When BaLa4Ag5 [No. 123] is calculated with revTPSS, the average volume per atom is 27.9 Å³ per atom.
We ran r²SCAN+rVV10 on MoSeS [No. 164] and found that its average volume per atom is 19.5 Å³ per atom.
When Cu17In2 [No. 166] is calculated with DFT (r2SCAN), the average volume per atom is 12.9 Å³ per atom.
We ran DFT (r2SCAN) on BaPt2Sn2 [No. 11] and found that its average volume per atom is 24.3 Å³ per atom.
We ran DFT (r2SCAN) on AlSiS [No. 63] and found that its average volume per atom is 28.8 Å³ per atom.
When Ba2Zr7O16 [R-3] is calculated with DFT (r2SCAN), the average volume per atom is 13.2 Å³ per atom.
When CaAg4Ga2 [No. 139] is calculated with DFT (r2SCAN), the average volume per atom is 18.7 Å³ per atom.
When YSc2S3 [P-3m1] is calculated with DFT (r2SCAN), the average volume per atom is 18.8 Å³ per atom.
We ran DFT (r2SCAN) on TbCoGa [No. 62] and found that its average volume per atom is 17.6 Å³ per atom.
We ran DFT (r2SCAN) on YCu3Cr4O12 [No. 204] and found that its average volume per atom is 9.5 Å³ per atom.
When IrOs3Te8 [No. 148] is calculated with r²SCAN+rVV10, the average volume per atom is 22.1 Å³ per atom.
We ran DFT (r2SCAN) on YPt5Al2 [No. 139] and found that its average volume per atom is 15.8 Å³ per atom.
We ran MS2 on RbHgSb [No. 194] and found that its average volume per atom is 36.9 Å³ per atom.
We ran rev-vdW-DF2 on Sc2ZrTe4 [No. 12] and found that its average volume per atom is 27.9 Å³ per atom.
We ran r²SCAN+rVV10 on CaPb2Sb2 [R-3m] and found that its average volume per atom is 32.7 Å³ per atom.
We ran DFT (r2SCAN) on τ-boride Sc2Ni21B6 and found that its average volume per atom is 9.9 Å³ per atom. In the lab, it shows a volume of 10.25 Å³/atom (293 K, diffraction).
We ran DFT (r2SCAN) on Sm3Au3Bi4 [I-43d] and found that its average volume per atom is 26.5 Å³ per atom.
When Ba2ZnSe3 [No. 62] is calculated with r²SCAN+rVV10, the average volume per atom is 29.6 Å³ per atom.
We ran DFT (r2SCAN) on Tl2HgSnSe4 [No. 121] and found that its average volume per atom is 29.0 Å³ per atom.
We ran r²SCAN+U on HgCrO(PO4) [No. 15] and found that its average volume per atom is 11.8 Å³ per atom.
We ran DFT (r2SCAN) on Y2OS2 [C2/m] and found that its average volume per atom is 22.5 Å³ per atom. Measurements on Y2OS2 (P21/c) find a volume of 19.20 Å³/atom (293 K, diffraction).
We ran DFT (r2SCAN) on LaHfCo6B4 [Pmmm] and found that its average volume per atom is 10.8 Å³ per atom.
We ran DFT (r2SCAN) on K2C3O3N3H [Cmcm] and found that its average volume per atom is 12.4 Å³ per atom. Experimentally, it has a volume of 12.45 Å³/atom (293 K, diffraction).
We ran DFT (r2SCAN) on MnNi7 [No. 123] and found that its average volume per atom is 10.9 Å³ per atom.
When TmAgTe2 [No. 113] is calculated with r²SCAN0, the average volume per atom is 28.9 Å³ per atom.
We ran HSEsol on beta-Ga2Se3 and found that its average volume per atom is 24.3 Å³ per atom. Experiment gives it a volume of 24.56 Å³/atom (diffraction).
When Mn3FeCo4 [No. 123] is calculated with DFT (r2SCAN), the average volume per atom is 11.5 Å³ per atom.
When SnPO3F [No. 14] is calculated with HSE06+D3, the average volume per atom is 14.8 Å³ per atom. In experiments on it, the volume is 14.88 Å³/atom (diffraction).
We ran r²SCAN+U on La2Mo3O12 [C2/c] and found that its average volume per atom is 15.2 Å³ per atom. In the lab, La2Mo3O12 (C2/c) shows a volume of 15.21 Å³/atom (diffraction).
We ran r²SCAN+rVV10 on orthorhombic BeSiN2 [No. 33] and found that its average volume per atom is 8.3 Å³ per atom. As measured, it has a volume of 8.36 Å³/atom (diffraction).
When TiMnSb [P4/nmm] is calculated with DFT (r2SCAN), the average volume per atom is 18.5 Å³ per atom.
We ran r²SCAN+rVV10 on InSbS3 [No. 11] and found that its average volume per atom is 24.1 Å³ per atom.